DFT results

| Crystal | Space group | Case | Theory | Remark | Result | measured |
|---|---|---|---|---|---|---|
| NaInGeO4 | I-4, #82 | - | SevenNet-l3i5 (machine-learned potential) | - | bulk modulus 42 GPa | - |
| WPt5 | R32 | - | SevenNet-0 (machine-learned potential) | - | shear modulus (Hill average) 56.19 GPa; Young's modulus (Hill average) 157.5 GPa; elastic constant C11 348.0 GPa; elastic constant C12 243.6 GPa; elastic constant C13 211.2 GPa; elastic constant C33 376.9 GPa | - |
| Sc4PdNi2Cu | R-3m, #166 | - | PET-OMAD-S (machine-learned potential) | without LO-TO splitting | highest zone-center phonon frequency 257 cm⁻¹ | - |
| Ba3MgSe4 | Pm-3m | - | vdW-DF3-opt1 | - | formation energy -1.7 eV per atom | - |
| Mg5SSe4 | Immm, #71 | - | r2SCAN meta-GGA | doubtful | mean electron effective mass 0.31 electron masses | - |
| VTe2 (vanadium(IV) telluride) | P-3m1, #164 | - | rVV10 | - | lowest optical phonon at the zone centre (negative if imaginary) 97.15 cm⁻¹ | - |
| SrSbAs | Cmcm, #63 | - | DFT (PBEsol) | - | volume 28 Å³ per atom | - |
| monoclinic gallium monotelluride | - | uniaxial strain ε = +1.5% along [010] | r²SCAN+D3(BJ) | - | volume 31 Å³ per atom | unstrained GaTe (C2/m): volume 29.94 Å³/atom (diffraction) |
| LuZr3In2 | P-3m1, #164 | in the HfZr3In2 lattice | DFT (PBEsol) | without LO-TO splitting | highest zone-center phonon frequency 209 cm⁻¹ | - |
| NaAsSe3 | C2/m, #12 | - | HSE06 hybrid DFT | - | formation energy -0.4 eV per atom | - |
| Cu2GaAlS4 | I-4, #82 | - | r2SCAN meta-GGA | - | lowest optical phonon at the zone centre (negative if imaginary) 83.02 cm⁻¹; mean electronic relative permittivity 6.651; lattice thermal conductivity along the c axis at 300 K 8.279 W/(m K); long-wavelength refractive index (mean over directions) 2.579 | - |
| Ba2GeO4 (dibarium germanate) | Pnma, #62 | - | rigid-ion Morse (force field) | - | volume 18 Å³ per atom | - |
| Al2BP3 | P3m1 | +3% uniaxial strain along [0001], other dimensions held | evGW0@r²SCAN | - | calculated smallest direct gap 2.369 eV | - |
| marcasite iron ditelluride | - | at 3 GPa | DFT-LDA | - | volume 19 Å³ per atom | FeTe2 (Pnnm) at ambient pressure: volume 21.44 Å³/atom (diffraction) |
| YNi2Ga | P63/mmc | - | OFR2 | - | formation energy -0.6 eV per atom | - |
| GaAlN2 | I-42d, #122 | - | BLYP | - | calculated smallest direct gap 3.058 eV | - |